First-principles data

Calculations on Pt8Sn (I4/mmm) with DFT (LDA) yield an average DOS within approximately ±0.2 eV of the Fermi level of 1.029 states/eV per atom.

With DFT (r2SCAN), we obtain for Ba4PbO5 (I4) (on the lattice of Sr4PbO5) an effective mass of electrons of 0.64 m_e.

With hybrid DFT (HSE06), we obtain for Na2ScInCl6 (R3) (R3 order with 50% unlike pairs) (remark: doubtful: it includes the strain energy of another functional's geometry) a total energy minus that of the R3 configuration in which 100% of pairs are unlike of -4.851 meV per atom.

Calculations on ZnAlInS2Te2 (C2) with WC yield a cell volume per atom of 26.7 Å³ per atom.

With DFT (PBEsol), we obtain for In2Ga3AlAs6 (C222) (remark: doubtful: the gap is so narrow that the bands may be inverted) an effective mass of electrons of 0.02 m_e.

Calculations on Sc2FeAl4Ga2 (I4/mmm) with DFT (r2SCAN) yield a cell volume per atom of 17.2 Å³ per atom.

Calculations on Pb2GeS4 (P21/m) with hybrid DFT (HSE06) yield a cell volume per atom of 25.8 Å³ per atom. In the lab, Pb2GeS4 (P21/c) shows a volume of 25.22 Å³/atom (diffraction).

With DFT (LDA), we obtain for Ca2AlGaN2 (P4mm) a ΔE_f of -0.98 eV atom⁻¹.

With DFT (PBEsol), we obtain for Ge3Si4 (R-3m) a volumetric mass density of 4.406 g/cc, an average nearest-neighbor distance of 2.518 Å, a cell length a of 3.623 Å, a cell length c of 32.84 Å and a Ge-site bond length averaged over the 8 nearest neighbours of 2.749 Å.

With DFT (PBEsol), we obtain for MnFe4 (C2/m) (+1.2% biaxial strain in the (001) plane) a net magnetic moment μ of 1.87 μ_B/atom.

Calculations on AgAlSe2 (P-4m2) (-1.5% biaxial strain in the (001) plane) with r2SCAN+D3(BJ) yield an energy difference ΔE with respect to the unstrained lattice of 2.396 meV per atom and a mean in-plane normal stress in the tension-positive convention of -1.044 GPa.

Calculations on Nb3In (P4/mmm) with hybrid DFT (HSE06) yield a theoretical VBM–CBM gap of 0.00 eV. In the lab, Nb3In (Pm-3n) shows a band gap of 0 eV (a metal, no gap).